α-Pb3SO6 by HSE06@PBE => calculated minimum vertical band gap 3.839 eV
CdZnS2 in P3m1, (11-20) surface, 7.9 Å film by WC => VBM depth below vacuum 6.1 eV
titanium mononitride, (110) surface plane, slab thickness = 8.9 Å by vdW-DF => vacuum work function 2.9 eV; vs experiment: TiN (Fm-3m): work function 4.7 eV
trigonal ordered Si0.5Ge0.25Sn0.25 in P3m1, trigonal, neutral tin-on-germanium antisite, supercell size: 36 atoms, reference: pure elements by DFT (LDA) (remark: doubtful: it includes the strain energy of another functional's geometry) => E_f -0.1 eV
rhombohedral antimony(III) selenide, two-dimensional structure, layer count 3 by PBE+D3(BJ) => average nearest-neighbor distance 2.831 Å, out-of-plane distance between the outermost atoms 25.64 Å, average interlayer distance d 9.387 Å
monoclinic YScGaAl3N6 in C2, monoclinic by r²SCAN+rVV10 => energy relative to the composition-weighted average of ScGa2Al3N6 and Y2ScAl3N6 in their C2/m forms 15.73 meV atom⁻¹
Ti3VO8 in Cmmm, Bi substituting for Ti (site 1 of 2), 1 in 6 by LAK (remark: doubtful: it includes the strain energy of another functional's geometry) => substitutional energy 7.2 eV
monoclinic ordered Sc0.75Al0.25N in C2/m, monoclinic, neutral nitrogen vacancy (next to 2 Al and 4 Sc), supercell size: 48 atoms, reference: pure elements by PET-OMAD-S (machine-learned potential) => E_f 3.5 eV
InGaAl2Sb4 in R3m by PET-MAD-S 1.6 (machine-learned potential) (remark: without LO-TO splitting) => top zone-centre optical mode 319 1/cm
orthorhombic Ga2Al3P2As3 in Imm2, orthorhombic, (100) surface plane, slab thickness = 8.0 Å by DFT-PBE => average nearest-neighbor distance 2.390 Å, extent of the slab's atomic coordinates along the surface normal 6.599 Å, shortest nearest-neighbor distance 2.342 Å
SnBiSbTe4 in R3m, sheet, 1 layer by rVV10 (remark: doubtful) => VBM depth below vacuum 5.2 eV
monoclinic Ti3WCN in C2, monoclinic by DFT (r2SCAN) => near-Fermi-level density of states (DOS, window half-width ≈ 0.4 eV) 0.447 states/eV per atom
1T-chromium ditelluride by r²SCAN+rVV10 => near-Fermi-level density of states (DOS, window half-width ≈ 0.2 eV) 0.435 states/eV per atom, average vF 6.158 10⁵ m/s, spin polarization ratio near the Fermi energy 29.57 %, highest spin moment of any atom 2.959 Bohr magnetons
alpha-stannous oxide in P4/nmm, tetragonal, two-dimensional structure, 1 monolayer by DFT (LDA) => VBM depth below vacuum 5.5 eV; vs experiment: SnO (P4/nmm): ionisation energy 4.65 eV (film, p-type, measured in air, photoelectron spectroscopy in air)
hexagonal calcium copper phosphide (CaCuP) in P63/mmc, hexagonal, lead replacing copper, substituted fraction x = 1/8 by DFT-PBE (remark: doubtful) => near-Fermi-level density of states (DOS, window half-width ≈ 0.4 eV) 0.205 states/eV per atom
orthorhombic ordered Sn0.5Ge0.5O2 in Cmmm, orthorhombic, neutral tin vacancy, supercell size: 24 atoms, reference: pure elements by r²SCAN+rVV10 (remark: doubtful: it includes the strain energy of another functional's geometry) => E_f 12.3 eV
CdSe2O5 in C2/c, (001) surface, 5.2 Å film by DFT-PBEsol => average nearest-neighbor distance 1.764 Å, extent of the slab's atomic coordinates along the surface normal 4.509 Å, shortest nearest-neighbor distance 1.669 Å
orthorhombic indium sesquioxide in Pbcn, orthorhombic, (100) surface plane, slab thickness = 16.0 Å by HSE06@PBE => calculated bandgap 2.2 eV; vs experiment: bulk In2O3 (cubic bixbyite, Ia-3): optical gap 3.75 eV
orthorhombic PtPdGeSi in Pmc21, orthorhombic, (010) surface plane, slab thickness = 18.5 Å by DFT-PBE => near-Fermi-level density of states (DOS, window half-width ≈ 0.2 eV) 0.401 states/eV per atom
TiAl3-type Pd3In in I4/mmm, (100) surface, 4.1 Å film by DFT-PBEsol => average nearest-neighbor distance 2.701 Å, extent of the slab's atomic coordinates along the surface normal 1.985 Å, shortest nearest-neighbor distance 2.691 Å
hexagonal Pd12ZrGe2Si3 in P-6, hexagonal by DFT-PBE => near-Fermi-level density of states (DOS, window half-width ≈ 0.4 eV) 0.242 states/eV per atom
pyrite-type zinc diselenide in Pa-3, cubic, neutral selenium-on-zinc antisite, 24-atom host supercell by mBJ => calculated width of the largest electronic gap close to EF 0.751 eV, calculated ε(lowest unoccupied) − ε(highest occupied) 0.000 eV
YAl2 in Fd-3m by DFT (LDA) => near-Fermi-level density of states (DOS, window half-width ≈ 0.4 eV) 0.534 states/eV per atom
rock-salt cesium iodide, (001) surface plane, slab thickness = 15.3 Å by DFT (r2SCAN) => VBM depth below vacuum 5.7 eV; vs experiment: CsI (Pm-3m): ionisation energy 6.4 eV (photoemission threshold)
cubic Mg4SO3 in Pm-3m, cubic by PET-OMat-S (machine-learned potential) (remark: doubtful: the cell and its end members may not have kept one structure) => energy relative to the composition-weighted average of MgO and MgS in their Fm-3m forms 313.8 meV atom⁻¹
cubic vanadium in Im-3m, cubic, (110) surface plane, slab thickness = 12.6 Å by MACE-MPA-0 (machine-learned potential) => surface formation energy 2.5 J m-2; vs experiment: V (bcc, Im-3m): mean surface energy 2.5 J/m²
MgCdSSe in P3m1 by DFT-PBEsol => lattice parameter a 4.161 Å, lattice constant c 6.753 Å, density ρ 4.063 g cm⁻³, average nearest-neighbor distance 2.521 Å, average distance from Cd to its 4 nearest neighbors 2.581 Å
monoclinic ordered Ga0.75In0.25Sb in Cm, monoclinic, magnesium replacing indium, substituted fraction x = 1/4 by DFT-PBE => calculated ε(lowest unoccupied) − ε(highest occupied) 0.000 eV
TaNbC2 in P3m1, V substituting for Ta, 1 in 9 by PET-OMAD-S (machine-learned potential) => substitutional energy 0.3 eV
zinc-blende MgSe in F-43m, (110) surface, 6.3 Å film by DFT-PBEsol => VBM depth below vacuum 6.0 eV
cubic tin(IV) sulfide in Fd-3m, cubic, (001) surface plane, slab thickness = 10.4 Å by DFT-PBE => CBM depth below vacuum 5.0 eV; vs experiment: SnS2 (2H polytype, hexagonal layered, P-3m1): electron affinity 4.16 eV (single crystal, (001) face, 300 K, IPES and XPS secondary electron cut-off)
orthorhombic tungsten titanium selenide (WTiSe4) in Pmma, orthorhombic by PET-MAD-S 1.6 (machine-learned potential) (remark: doubtful: it includes the strain energy of another functional's geometry) => ΔEf -0.9 eV atom⁻¹